First-principles data

crystal; symmetry; theory; remark; result; experiment
Ba3SiO; Pnma; r²SCAN; -; "r2SCAN-BTE κ_l ∥ a at room temperature 1.32 W/m·K; κ_lat,b (300 K, BTE, r2SCAN) 1.39 W/m·K; c-axis κ_lat at room temperature from first-principles Boltzmann transport (r²SCAN) 1.44 W/m·K; r2SCAN BTE mean free path Λ_50 at 50% thermal conductivity accumulation at room temperature 9.3 nm; average LTC at room temperature excluding isotope scattering, from r2SCAN Boltzmann transport calculations 1.39 W/m·K; four-phonon scattering rate of heat-carrying phonons normalized to their total rate at room temperature (Boltzmann equation, r2SCAN functional) 12.2 %"; thermal conductivity = 1 W/(m K) (polycrystal, 87% dense, 300 K, less the electrons' part, laser flash)
LaGaGeH; P3m1, trigonal; r²SCAN+rVV10; "without scattering by electrons; metallic, and in good metals electrons carry most of the heat; the lattice part leaves out scattering by electrons, so may be too high"; "r2SCAN-BTE κ_l ∥ a at room temperature 3.41 W/m·K; κ_lat,b (300 K, BTE, r2SCAN) 3.41 W/m·K; c-axis κ_lat at room temperature from first-principles Boltzmann transport (r²SCAN) 2.12 W/m·K; average LTC at room temperature excluding isotope scattering, from r2SCAN Boltzmann transport calculations 3.00 W/m·K; phonon thermal conductivity κ_ph in the direction where it is highest, from the Boltzmann equation with r2SCAN at room temperature 3.41 W/m·K"; -
Cd3BeTe4; P-43m; r²SCAN; -; "r2SCAN-BTE κ_l ∥ a at room temperature 4.69 W/m·K; κ_lat,b (300 K, BTE, r2SCAN) 4.69 W/m·K; c-axis κ_lat at room temperature from first-principles Boltzmann transport (r²SCAN) 4.69 W/m·K; r2SCAN BTE mean free path Λ_50 at 50% thermal conductivity accumulation at room temperature 77.1 nm; average LTC at room temperature excluding isotope scattering, from r2SCAN Boltzmann transport calculations 4.80 W/m·K; four-phonon scattering rate of heat-carrying phonons normalized to their total rate at room temperature (Boltzmann equation, r2SCAN functional) 21.1 %"; -
Cd2AsI; Pna21; r²SCAN+rVV10; -; "r2SCAN-BTE κ_l ∥ a at room temperature 0.39 W/m·K; κ_lat,b (300 K, BTE, r2SCAN) 0.51 W/m·K; c-axis κ_lat at room temperature from first-principles Boltzmann transport (r²SCAN) 0.50 W/m·K; r2SCAN BTE mean free path Λ_50 at 50% thermal conductivity accumulation at room temperature 10.9 nm; average LTC at room temperature excluding isotope scattering, from r2SCAN Boltzmann transport calculations 0.47 W/m·K; four-phonon scattering rate of heat-carrying phonons normalized to their total rate at room temperature (Boltzmann equation, r2SCAN functional) 35.0 %"; -